Simulation summary

According to r2SCAN meta-GGA, tetragonal AuPt3Ca4 (space group P4/mmm) has a ρλ along the worst axis of 22.2 ×10⁻¹⁶ Ω m².
According to r2SCAN+U+rVV10, hexagonal V2Cs3Cl9 (space group P6_3/mmc) has a B_0 of 17 GPa.
At the r2SCAN meta-GGA level, tetragonal PdTh2 (space group I4/mcm) shows an unscreened Drude plasma frequency ħω_p of 3.89 eV, a lowest volume plasmon energy E_p of 12.56 eV, a plasmonic figure of merit −ε′/ε″ at 633 nm of 0.58, a solar absorptance α_s (opaque) of 28 %, a luminous transmittance of a 10 nm thick film of 16 % and a hyperbolic bandwidth of 0.00 eV.
At the r2SCAN meta-GGA level, ZrTiSi2Se2 (space group P4mm) (remark: metallic, and in good metals electrons carry most of the heat) shows a bulk/shear modulus ratio of 1.22, a speed of longitudinal sound waves of 4.60 km s⁻¹, a S-wave velocity V_S of 2.88 km s⁻¹, an average sound velocity of 3.17 km s⁻¹, a T_Debye of 360 K and a glass limit of κ_lat of 0.84 W/mK.
According to r2SCAN + SOC, tetragonal Fe5VZr4 (space group P4/mmm) has a total spin magnetisation (μ₀M_spin) of 0.18 T.
According to r2SCAN meta-GGA, AgMoSbO6 (space group P-31c) has an energy above hull (E_hull) of 115 meV/atom, an atomisation energy per atom of 4.56 eV per atom, a D_calc of 5.87 g/cc and an E_form (SOC) of -1.438 eV per atom.
According to r2SCAN shifted to the HSE06 gap, KYMo2O8 (space group P-3m1) has a refractive index at 589 nm (E ⊥ c) of 1.82 and an index of refraction along c at a wavelength of 589 nm of 1.87.
According to r2SCAN+rVV10, monoclinic NbRbCl6 (space group C2/c) has a C11 of 34.0 GPa, a C12 of 8.9 GPa, a C13 of 7.8 GPa, a C22 of 27.4 GPa, a C23 of 9.7 GPa and a C33 of 33.2 GPa.
At the r2SCAN meta-GGA level, monoclinic Sc4SiTe2Se (space group P2/m) shows a C44 of 59.1 GPa, a C55 of 57.1 GPa, a C66 of 49.2 GPa, a C15 of -15.0 GPa, a C25 of 15.8 GPa and a C35 of -0.1 GPa.
At the r2SCAN meta-GGA level, orthorhombic Zn3Ag2Cu (space group Cmmm) shows an ε″ (interband, 3 eV) of 11 and an ε″ (interband, 5 eV) of 3.5.
At the r2SCAN meta-GGA level, orthorhombic AlPtZr (space group Pnma) shows an average Bader charge of Zr of 1.71 e, an average Bader charge of Pt of -3.45 e and an average Bader charge of Al of 1.75 e.
In the lab, K2ZnCl4 (Pnma) shows a volume of 27.97 Å³/atom (diffraction). At the r2SCAN+rVV10 level, orthorhombic KZC (space group Pnma) shows an average volume per atom of 27 Å^3/atom.